DFT results

CsRa2Nb3O10 (space group P4/mmm) was studied in r²SCAN, where its volume per atom equals 16.1 Å³ per atom. ZnInGa (space group P4/nmm) was studied in r²SCAN, where its volume per atom equals 19.5 Å³ per atom. Cm2Br5 (space group P21/m) was studied in r²SCAN+rVV10, where its volume per atom equals 30.0 Å³ per atom. AgAuZn (space group P63/mmc) was studied in r²SCAN, where its volume per atom equals 16.4 Å³ per atom. Within r²SCAN, Sc5CrRu6 (space group Immm) is found to have a volume per atom of 15.7 Å³ per atom. Sr2Pt3Al9 (space group Cmcm) was studied in r²SCAN, where its volume per atom equals 17.7 Å³ per atom. Within r²SCAN+rVV10, C2H2N8O3Pb (space group C2/c) is found to have a volume per atom of 10.4 Å³ per atom. In experiments on it, the volume is 10.68 Å³/atom (293 K, diffraction). Within r²SCAN+rVV10, C10H11NO3S (space group P-1) is found to have a volume per atom of 9.2 Å³ per atom.